Computed values

Crystal, Space group, lab value, Theory, Compression modulus [GPa]
Na7BiMg2HgTeO12, C2, -, r2SCAN meta-GGA, 90
Fe8Rb2CsTe8, "Immm, no. 71", -, r2SCAN meta-GGA, 22
AlRu4Si3, "R-3m, no. 166", -, r2SCAN meta-GGA, 269
InCuP4, "F222, no. 22", -, r2SCAN meta-GGA, 67
monoclinic TiBa2O4, -, -, r²SCAN+U, 70
Ga2Ge2Se, "I4_1/amd, no. 141", -, r2SCAN meta-GGA, 61
AgLaOTe, "P4/mmm, no. 123", -, r2SCAN meta-GGA, 68
Sc2ErLaO6, "Pmc2_1, no. 26", -, r2SCAN meta-GGA, 173
chalcopyrite InCuTe2, -, bulk modulus 36 GPa, r2SCAN meta-GGA, 49
Zr4Mo3Re3Tc2, P-6m2, -, DFT (PBEsol), 234
PtCdS3, "R-3, no. 148", -, r2SCAN meta-GGA, 80
V2NiO6, "C2/c, no. 15", -, r²SCAN+U, 71
PtBa, "P6_3/mmc, no. 194", -, r²SCAN+rVV10, 58
Ra2AuP, Fm-3m, -, r2SCAN meta-GGA, 37
AlNOF4, "P2_1, no. 4", -, r²SCAN+rVV10, 47
CuSrBS4, "P4_2/mnm, no. 136", -, r2SCAN meta-GGA, 37